{"compound": "SnBrI", "space_group": "Pnma", "method": "LDA", "hole mass (harmonic mean over directions) [m_e]": 0.562}
{"compound": "C6H22F4N2Sn", "space_group": "#2", "method": "LDA", "remark": "doubtful", "hole mass (harmonic mean over directions) [m_e]": 7.045}
{"compound": "SrPdP2O6", "space_group": "R3", "method": "rSCAN", "remark": "doubtful", "hole mass (harmonic mean over directions) [m_e]": 4.443}
{"compound": "Ga5AlAs2Sb4", "space_group": "#5", "method": "r²SCAN", "hole mass (harmonic mean over directions) [m_e]": 0.102}
{"compound": "fcc Ar", "space_group": "#225", "lab value": "shear modulus 1 GPa (solid, 76.8 K, Hill average of single-crystal elastic constants), Young's modulus 3.5 GPa (solid, 0 K), C11 2.33 GPa (single crystal, 82 K, Brillouin scattering), C12 1.49 GPa (fcc, single crystal, 82 K, Brillouin scattering)", "method": "LDA", "hole mass (harmonic mean over directions) [m_e]": 1.834, "shear modulus (Hill average) [GPa]": 3.29, "Young's modulus (Hill average) [GPa]": 8.56, "elastic constant C11 [GPa]": 9.80, "elastic constant C12 [GPa]": 5.90}
{"compound": "AgGaS2", "space_group": "#156", "system": "+3% axial strain in the [11-20] direction", "method": "r²SCAN", "hole mass (harmonic mean over directions) [m_e]": 0.598, "energy relative to the unstrained cell [meV/atom]": 2.858, "uniaxial stress, positive in tension [GPa]": 1.587}
{"compound": "LiAl2TaO6", "space_group": "#148", "method": "SCAN", "hole mass (harmonic mean over directions) [m_e]": 1.887}
{"compound": "ZrSn2PtS8", "space_group": "#156", "system": "uniaxial strain ∥ [1-100]: +3%, transverse dimensions constant", "method": "r2SCAN+rVV10", "remark": "doubtful", "hole mass (harmonic mean over directions) [m_e]": 2.709}
{"compound": "C8H6O4S2W", "space_group": "#2", "system": "pressure: 1 GPa", "method": "r2SCAN+rVV10", "hole mass (harmonic mean over directions) [m_e]": 3.306}
{"compound": "beta-cristobalite SiO2", "space_group": "I-42d", "system": "+2.25% shear strain between [100] and [001]", "method": "LDA", "remark": "doubtful", "hole mass (harmonic mean over directions) [m_e]": 2.420}
{"compound": "CdTe", "space_group": "P-3m1", "lab value": "CdTe (zincblende, F-43m): hole mass 0.66 m_e (77 K)", "method": "LDA (VWN)", "hole mass (harmonic mean over directions) [m_e]": 0.215}
{"compound": "CsSrBi", "space_group": "P4/nmm", "system": "at 3 GPa", "method": "r²SCAN", "hole mass (harmonic mean over directions) [m_e]": 0.783, "shear modulus (Hill average) [GPa]": 5.03, "Young's modulus (Hill average) [GPa]": 14.18, "elastic constant C11 [GPa]": 39.72, "elastic constant C12 [GPa]": 17.25}
{"compound": "Ba2CN2Cl2", "space_group": "C2/m", "system": "on the lattice of Eu2CN2Cl2", "method": "r²SCAN", "hole mass (harmonic mean over directions) [m_e]": 3.754}
{"compound": "delafossite ScCuO2", "space_group": "#166", "system": "(11-20) plane strained biaxially by +3%", "method": "HSE", "remark": "doubtful", "hole mass (harmonic mean over directions) [m_e]": 2.926}
{"compound": "CdGeO3", "space_group": "#167", "method": "LDA", "hole mass (harmonic mean over directions) [m_e]": 1.709}
{"compound": "Pb2ZrSnO6", "space_group": "P4mm", "method": "GGA-PBEsol", "hole mass (harmonic mean over directions) [m_e]": 0.995}
{"compound": "Ca2Nb2O7", "space_group": "#12", "system": "(001) plane strained biaxially by +1%", "method": "GGA-PBEsol", "remark": "doubtful", "hole mass (harmonic mean over directions) [m_e]": 1.798}
{"compound": "ordered Mg0.5Zn0.5O", "space_group": "#122", "method": "r2SCAN-L", "hole mass (harmonic mean over directions) [m_e]": 1.115}
{"compound": "CaHfN2", "space_group": "#141", "method": "r²SCAN", "hole mass (harmonic mean over directions) [m_e]": 0.605, "median energy of the optical transitions [eV]": 5.034}
{"compound": "β-V2O5", "system": "(001) plane strained biaxially by +2%", "method": "r2SCAN+D3(BJ)", "hole mass (harmonic mean over directions) [m_e]": 2.150, "energy relative to the unstrained cell [meV/atom]": 7.116, "mean in-plane stress, positive in tension [GPa]": 5.146}
{"compound": "CdAl4Sb4Se", "space_group": "#160", "method": "LDA", "hole mass (harmonic mean over directions) [m_e]": 0.182}
{"compound": "CsMg2Ca2As3", "space_group": "#47", "method": "TASK", "hole mass (harmonic mean over directions) [m_e]": 1.054}
{"compound": "C6N4", "space_group": "#14", "system": "(010) plane strained biaxially by +0.8%", "method": "PBEsol+D3(BJ)", "remark": "doubtful", "hole mass (harmonic mean over directions) [m_e]": 2.273}
{"compound": "ordered Al0.8Ga0.2Sb", "space_group": "#82", "method": "vdW-DF3-opt1", "hole mass (harmonic mean over directions) [m_e]": 0.136}